Simulation summary

When orthorhombic intermetallic W₂IrRh in Pmm2 is calculated with PET-OMat-S (machine-learned potential) (remark: without LO-TO splitting), the maximum zone-center phonon frequency (no LO-TO splitting) is 203 cm⁻¹.

We ran PBEsol on rhombohedral BaInO₈Rh₃Sr in R3m and found that its electron effective mass m* is 1.59 m_0.

We ran r²SCAN on hexagonal intermetallic YPdSn in P6̄2m (at the lattice parameters of LaPdSn) and found that its electronic density of states near the Fermi level (within about 0.2 eV) is 0.405 states/eV per atom.

We ran BLYP+D3 on cubic BaBiLuO₆Sr in F4̄3m (remark: doubtful: the cell and its end members may not have kept one structure) and found that its ΔE_mix vs. Fm3̄m Ba₂LuBiO₆ and Fm3̄m Sr₂LuBiO₆ is 4.468 meV atom⁻¹.

We ran r²SCAN on tetragonal intermetallic ZrIr₂Zn in P4/mmm and found that its ρ(300 K) is 10 μΩ cm.

When ZrSi3C4 in P-4m2 is calculated with PBEsol (remark: doubtful), the harmonic mean of the directional hole effective masses is 0.728 m_0.

We ran r²SCAN on rhombohedral intermetallic TiCo₃ in R3̄m (remark: doubtful) and found that its electronic density of states near the Fermi level (within about 0.4 eV) is 0.744 states/eV per atom, its spin polarisation of the electronic states near the Fermi level is -89.81 % and its largest local magnetic moment (spin contribution) is 1.288 μB.

We ran MACE-MPA-0 (machine-learned potential) on TaSi4C5 in P3m1 and found that its elastic tensor component C44 is 74.69 GPa, its ν_VRH is 0.279, its longitudinal wave velocity of the polycrystalline aggregate is 8.028 km s⁻¹, its polycrystalline shear wave velocity is 4.442 km s⁻¹ and its Debye temperature from elastic wave velocities is 656.1 K.

We ran LDA on orthorhombic indium scandium aluminum antimonide InScAl₃Sb₅ in Imm2 and found that its electron effective mass m* is 0.12 m_0.

We ran r²SCAN+SOC on rhombohedral CNNbZr in R3m and found that its electronic density of states near the Fermi level (within about 0.2 eV) is 0.326 states/eV per atom and its mean magnitude of the group velocity on the Fermi surface is 6.699 10⁵ m/s.

We ran r²SCAN on Ti3B2 in P4/mbm and found that its density ρ is 4.674 g/cm³, its average nearest-neighbor distance is 2.163 angstrom, its a is 6.042 angstrom, its lattice parameter c is 3.216 angstrom and its avg. 1NN shell distance (Ti site) is 2.532 angstrom.

When tetragonal potassium gallium bromide K₄GaBr₅ in I4 ((001) biaxial strain, ε∥ = +3%, ε⊥ = 0) is calculated with HSE06, the calculated band gap Eg is 4.5 eV.

We ran MGGAC on Cu3Au-type Ni₃Pt ((110) biaxial strain, ε = -1%) and found that its electronic density of states near the Fermi level (within about 0.2 eV) is 1.127 states/eV per atom, its mean magnitude of the group velocity on the Fermi surface is 2.959 10⁵ m/s, its spin polarisation of the electronic states near the Fermi level is -73.33 % and its largest local magnetic moment (spin contribution) is 0.872 μB.

When SrZrPd2 in P4/mmm (-1% biaxial strain in the (001) plane) is calculated with PBEsol, the softest optical mode frequency at q = 0 (negative if unstable) is 68.22 cm⁻¹.

When tetragonal intermetallic Ti₂TaBi in P4/mmm is calculated with HSE06, the electronic density of states near the Fermi level (within about 0.2 eV) is 0.598 states/eV per atom, the mean magnitude of the group velocity on the Fermi surface is 4.102 10⁵ m/s, the G_VRH is 75.71 GPa, the Hill-averaged Young's modulus is 192.3 GPa, the elastic tensor component C11 is 227.8 GPa and the elastic tensor component C12 is 104.7 GPa.

When tetragonal barium oxide BaO in P4₂/mnm is calculated with HSE06, the calculated band gap Eg is 2.9 eV. Measurements on BaO (Fm-3m) find a band gap of 3.8 eV.

When monoclinic Pt₂SSe₃ in Cm (under 6 GPa) is calculated with HSE06+D3(BJ), the calculated band gap Eg is 0.0 eV.

When orthorhombic barium lead fluoride Ba₂PbF₆ in Immm ((010) biaxial strain, ε = -0.8%) is calculated with HSE06, the a is 4.302 angstrom, the lattice parameter b is 6.165 angstrom, the lattice parameter c is 12.86 angstrom, the density ρ is 5.803 g/cm³, the average nearest-neighbor distance is 2.606 angstrom and the minimum first-shell distance around Pb is 2.581 angstrom.

We ran PBEsol on BaSO4 in I41/amd (remark: without LO-TO splitting) and found that its maximum zone-center phonon frequency (no LO-TO splitting) is 1069 cm⁻¹. In experiments on BaSO4 (Pnma), the highest zone-centre phonon is 1166 cm⁻¹ (295 K, Raman spectroscopy).

When SrIn4AgPd2 in Immm is calculated with PBEsol, the V/N is 22 A^3/atom.

When Rb2NaInI4 in P2/m is calculated with TPSSh, the calculated minimum vertical band gap is 3.605 eV.

We ran r²SCAN+SOC on trigonal CNNb₂Ta₂ in P3m1 and found that its electronic density of states near the Fermi level (within about 0.2 eV) is 0.378 states/eV per atom.

When tetragonal intermetallic WZnAl₂ in I4̄m2 ((001) biaxial strain, ε = +2%) is calculated with r²SCAN, the strain component in the direction normal to (001) is -0.965 %.

We ran HSE06+D3(BJ) on Ga3Al3TeSe2S3 in P31m (-2% biaxial strain in the (0001) plane) (remark: without LO-TO splitting) and found that its maximum zone-center phonon frequency (no LO-TO splitting) is 453 cm⁻¹.

We ran BEEF-vdW on Sn2PtS3Se3 in P3m1 (at 2 GPa) and found that its calculated band gap Eg is 0.1 eV.

We ran MN12-SX on cubic intermetallic Nb₃W in Pm3̄n and found that its electronic density of states near the Fermi level (within about 0.2 eV) is 0.939 states/eV per atom.

When tetragonal iridium nickel germanide IrNiGe₄ in P4/mmm is calculated with PBEsol+DMFT, the largest screened d-shell local moment in the paramagnetic phase is 0.048 μB, the max. instantaneous d moment is 0.983 μB and the quasiparticle mass renormalisation is 1.052.

When hexagonal scandium aluminum gallium nitride Sc₄AlGaN₂ in P6̄m2 (at the lattice parameters of Sc₄InGaN₂) is calculated with r²SCAN, the calculated band gap Eg is 0.0 eV.

We ran DSH on hexagonal Hf₂N₂Se in P6₃/mmc ((0001) biaxial strain, ε∥ = +1.5%, ε⊥ = 0) and found that its calculated minimum vertical band gap is 2.854 eV.

When hexagonal AsLi₂PSr₂ in P6̄m2 is calculated with LDA, the E_f is -1.1 eV atom⁻¹.

When tetragonal double perovskite GaO₆SbSr₂ is calculated with PBEsol, the E_f is -2.3 eV atom⁻¹.

We ran PBEsol on tetragonal intermetallic CoNiZn₂ in P4/mmm and found that its V/N is 11 A^3/atom.